Within SCAN, LiCo2Si (Fm-3m) is found to have a DOS within ~0.2 eV of EF of 0.343 states/eV per atom and an average Fermi velocity of 6.031 10⁵ m/s. Within vdW-DF3-opt1, CsNaSe (P-6m2) is found to have a softest optical mode frequency at q = 0 (negative if unstable) of 58.53 1/cm. Within MS0, Cd2Mg3S3Se2 (R3m) is found to have a hole effective mass (harmonic mean over directions) of 0.504 m_0. InCdGaF6 (P312) was studied in MN15-L, where its calculated Eg (direct) equals 3.029 eV. Within r²SCAN, BaHfRuAs2 (I-4m2) (in the BaTaRuAs2 lattice) is found to have a DOS within ~0.2 eV of EF of 0.488 states/eV per atom, a Drude ħω_p (rms average over x, y and z) of 3.492 eV, a bare in-plane plasma frequency ωp,ab of 4.108 eV, a c-axis Drude plasma frequency of 1.682 eV, a ⟨ρλ⟩ (orientational average) of 20.04 10⁻¹⁶ Ω m² and an in-plane ρ0 × λ (⊥ c) of 14.57 10⁻¹⁶ Ω m². In3Se2 (C2/m) was studied in HSE, where its calculated energy gap equals 0.00 eV. Within GGA-PBEsol, GaAlSSe2 (Cc) (under biaxial strain of -1.5% in the (001) plane) (remark: without LO-TO splitting) is found to have a highest phonon wavenumber at q = 0 (without LO–TO splitting) of 474 1/cm. Within GGA-PBEsol, Zr4CdAg (P4/mmm) is found to have a resistivity ρ at 300 K of 47.8 μΩ-cm. Within GGA-PBEsol, delafossite YCuO2 (R-3m) is found to have a cell volume per atom of 15.1 Å3/atom. Within r²SCAN, molybdenum diphosphide (Cmc21) (under biaxial strain of -2% in the (100) plane) is found to have a softest optical mode frequency at q = 0 (negative if unstable) of 223.8 1/cm. Within r²SCAN, Sn4S7Se (R3m) (at 4.5 gigapascals) (remark: without LO-TO splitting) is found to have a highest phonon wavenumber at q = 0 (without LO–TO splitting) of 336 1/cm. Within PET-OMat-S (machine-learned potential), wurtzite indium(III) antimonide (P63mc) (uniaxial strain ∥ [0001]: +0.75%) (remark: without LO-TO splitting) is found to have a highest phonon wavenumber at q = 0 (without LO–TO splitting) of 162 1/cm. Experimentally, unstrained InSb (zinc blende, F-43m) has a highest zone-centre phonon of 180 cm⁻¹ (Raman spectroscopy). MgBiSbF12 (P1) (under biaxial strain of -1.5% in the (001) plane) was studied in HSE12, where its calculated energy gap equals 5.55 eV. Within GGA-PBEsol, Ag2GaAlO4 (Pnnm) (remark: doubtful) is found to have a static dielectric constant ε0 of 11.1. Cd2Hg2Se2STe (Pm) was studied in PBEsol+D3(BJ), where its cell volume per atom equals 28.0 Å3/atom. InLaCuGa2 (I-4m2) was studied in r²SCAN, where its cell volume per atom equals 20.6 Å3/atom. Within r²SCAN, KNbO2 (R3m) is found to have a mass per unit volume of 5.351 g cm⁻³, a ⟨dNN⟩ of 2.267 angstrom, an a of 3.004 angstrom, a cell length c of 19.53 angstrom and an avg. NN distance at the K site (6 neighbors) of 2.623 angstrom. Within DFT-LDA, Zr2AgIn (P4/mmm) is found to have a cell volume per atom of 19.6 Å3/atom. Within optB86b-vdW, Sc2P (P4/nmm) (in the Sc2As lattice) is found to have a DOS within ~0.2 eV of EF of 0.815 states/eV per atom. Within HSE, BaFe2C2 (I4/mmm) is found to have a cell volume per atom of 13.6 Å3/atom. Within rMS-RPBEl, LiCuGa2SeS3 (P1) is found to have a calculated energy gap of 1.74 eV. Within N12-SX, germanium monoselenide (Cmc21) (in the SiSe lattice) is found to have a calculated Eg (direct) of 1.453 eV. Experimentally, unstrained GeSe (Pnma) has a smallest direct gap of 1.15 eV (single crystal, room-temperature absorption). Cu7Sn (Fm-3m) was studied in HSE12, where its cell volume per atom equals 13.3 Å3/atom. Within r²SCAN, ScAuCo4 (F-43m) is found to have a magnetic moment of 1.06 Bohr magnetons per atom.